HSE06 predicts that BiYO4 in P2/c has a computed lowest direct bandgap of 2.26 eV and a computed fundamental gap including spin–orbit effects of 2.24 eV.

HSE06 gives TaNaTe2 in P6_3/mmc a computed lowest direct bandgap of 1.12 eV and a computed fundamental gap including spin–orbit effects of 0.53 eV.

HSE06 gives Mg2PbO4 in Imma a computed lowest direct bandgap of 2.54 eV and a computed fundamental gap including spin–orbit effects of 2.54 eV.

HSE06 gives Be2TeSe in Cmmm a computed lowest direct bandgap of 3.27 eV.

HSE06 predicts that ZnCdCu4Ge2O8 in P1 has a computed lowest direct bandgap of 1.48 eV and a computed fundamental gap including spin–orbit effects of 1.13 eV.

r2SCAN+rVV10 predicts that CdHgK4Te2 in R-3m has a computed lowest direct bandgap of 1.85 eV.

HSE06 gives TaBaO2N in Cmcm a computed lowest direct bandgap of 1.99 eV and a computed fundamental gap including spin–orbit effects of 1.97 eV. Measurements on TaBaO2N (cubic perovskite, Pm-3m) find a band gap of 1.8 eV (powder, diffuse reflectance).

r2SCAN predicts that MgTiMoO6 in P312 has a computed lowest direct bandgap of 2.74 eV.

HSE06 predicts that IrInZnMgTeO8 in P2_1 has a computed lowest direct bandgap of 2.26 eV, a density of 6.94 g cm⁻³ and a formation energy ΔE_cp relative to the most competing phases of 88 meV/atom.

HSEsol gives S2O5 in P1 a computed lowest direct bandgap of 6.76 eV, a density of 2.13 g cm⁻³ and a formation energy ΔE_cp relative to the most competing phases of 31 meV/atom.

HSE06 gives Be4SiN4 in Pnnm a computed lowest direct bandgap of 5.93 eV, a density of 2.99 g cm⁻³ and a formation energy ΔE_cp relative to the most competing phases of 43 meV/atom.

HSE06 predicts that CuAu-ordered InCuTe2 has a computed lowest direct bandgap of 0.87 eV. When InCuTe2 (I-42d) is measured, the band gap is 0.95 eV.

HSE06 predicts that KScTe2 in R-3m has a computed lowest direct bandgap of 2.25 eV and a computed fundamental gap including spin–orbit effects of 1.29 eV.

r2SCAN gives SrO in P63/mmc a computed lowest direct bandgap of 3.83 eV. In experiments on SrO (Fm-3m), the smallest direct gap is 5.79 eV (at X, at an unstated temperature, by optical measurements, on a single crystal).

HSE06 gives HgIn2SnS6 in I41/amd a computed lowest direct bandgap of 1.89 eV.

HSE06 gives SrRb3IO6 in C2/c a computed lowest direct bandgap of 3.63 eV.